DFT results

Cs4Cd4P2BiSb (space group P4mm), (1,1) superlattice by OFR2 (remark: doubtful: it includes the strain energy of another functional's geometry) -> ΔHf -0.4 eV/atom
ordered Hf0.5Ti0.5Pd3 (space group P4/mmm), (2,2) superlattice by PBEsol -> ΔHf -0.8 eV/atom
Bi2Cd2SrBaH2 (space group P4mm), (1,1) superlattice by PBEsol -> ΔHf -0.5 eV/atom
Ir5Cu5In2 (space group P2/m), (1,1) superlattice by MACE-MPA-0 (machine-learned potential) -> ΔHf 0.3 eV/atom
Ru2SiGe (space group P-3m1), 3 + 3 superlattice by PET-MAD-S 1.6 (machine-learned potential) -> ΔHf -0.4 eV/atom
RuN2 (space group Pnnm) by LDA -> ΔHf -0.1 eV/atom
MgCdSe2 (space group C2/m) by MACE-MPA-0 (machine-learned potential) -> ΔHf -0.8 eV/atom
SnHgSr2 (space group P4/mmm) by AM05 (remark: doubtful: it includes the strain energy of another functional's geometry) -> ΔHf -0.6 eV/atom
Sc3LaAs4 (space group Cmmm) by MACE-MPA-0 (machine-learned potential) -> ΔHf -1.4 eV/atom
RbKO2 (space group Aem2), 1 + 1 superlattice by rSCAN (remark: doubtful: it includes the strain energy of another functional's geometry) -> ΔHf -1.2 eV/atom
Sc2Ti2GaGe (space group P4mm), 1 + 1 superlattice by optPBE-vdW (remark: doubtful: it includes the strain energy of another functional's geometry) -> ΔHf -0.6 eV/atom
L10 NiFe (space group P4/mmm) by RPA@PBEsol (remark: doubtful: it includes the strain energy of another functional's geometry) -> ΔHf -0.1 eV/atom
Ga2K2O2TeS (space group Pmm2), (2,2) superlattice by PBEsol -> ΔHf -1.1 eV/atom
CdZnMg2SSe3 (space group Cm), (1,1) superlattice by PET-OMAD-S (machine-learned potential) -> ΔHf -0.9 eV/atom
AuNi4Sc (space group F-43m) by SevenNet-0 (machine-learned potential) -> ΔHf -0.4 eV/atom
InBiAsP (space group R3m), (2,2) superlattice by r2SCAN (remark: doubtful: it includes the strain energy of another functional's geometry) -> ΔHf 0.1 eV/atom
TiB (space group Cmcm) by r2SCAN -> ΔHf -0.9 eV/atom [experiment: TiB (orthorhombic, Pnma): formation enthalpy -160.2 kJ/mol, or -0.8302 eV/atom (298 K)]
Al2AuKO4 (space group P-6m2), (1,1) superlattice by RPA@r2SCAN -> ΔHf -2.2 eV/atom
PtPdLa2Ge4 (space group C2/m), (2,2) superlattice by PBEsol -> ΔHf -0.9 eV/atom
Hf2YN3 (space group P-3m1) by RPA@r2SCAN -> ΔHf -1.8 eV/atom
AlSb (space group P63/mmc) by PET-OMAD-S (machine-learned potential) -> ΔHf 0.0 eV/atom [experiment: AlSb (F-43m): formation enthalpy -50.2 kJ/mol, or -0.26 eV/atom]
IrGe (space group P63/mmc) by revTPSS -> ΔHf -0.3 eV/atom [experiment: IrGe (Pnma): formation enthalpy -0.3431 eV/atom (direct synthesis calorimetry)]
Hg2Cd2SeTe3 (space group P3m1), (4,4) superlattice by r2SCAN -> ΔHf -0.4 eV/atom
GaInSe3 (space group R3m) by r2SCAN+D3(BJ) -> ΔHf -0.7 eV/atom